- Al2BaSe4 (space group I4/m), lattice fixed to that of BaFe2Se4: HSE06 theoretical E_gap 2.88 eV
- chalcopyrite GaAgS2 (space group I-42d): MS-B86bl (remark: doubtful: it includes the strain energy of another functional's geometry) formation energy per atom -0.43 eV atom⁻¹; vs observed: formation enthalpy = -302.8 kJ/mol (298 K, EMF)
- Sc4SiGeS2 (space group I-4m2): r²SCAN atomic volume 19.3 Å³/atom
- hexagonal diamond Si (space group P63/mmc): PET-OMat-S (machine-learned potential) (remark: without LO-TO splitting) highest optical phonon frequency at Γ 506 cm⁻¹; vs observed: highest zone-centre phonon = 516 cm⁻¹ (4-layer polytype, powder, Raman at room temperature)
- Al3InN3As (space group Pm), pressure: 4 GPa: r²SCAN lattice parameter a 5.346 Å, lattice parameter b 3.358 Å, unit-cell parameter c 6.099 Å, calculated density 4.743 g/cc, mean nearest-neighbour (NN) spacing 1.969 Å, shortest center-to-vertex distance in the In coordination polyhedron 2.174 Å
- GaAgV (space group P4/nmm): PET-MAD-S 1.6 (machine-learned potential) frequency of the lowest Γ-point optical mode (negative values denote imaginary frequencies) 80.17 cm⁻¹
- Ga2AlZn3Y6 (space group Immm), +3.6% uniaxial strain parallel to [001]: r²SCAN distance from zinc to the furthest atom in its first coordination sphere 3.703 Å, average lateral strain -0.707 %
- AlB2-type ScB2: PBEsol frequency of the lowest Γ-point optical mode (negative values denote imaginary frequencies) 427.6 cm⁻¹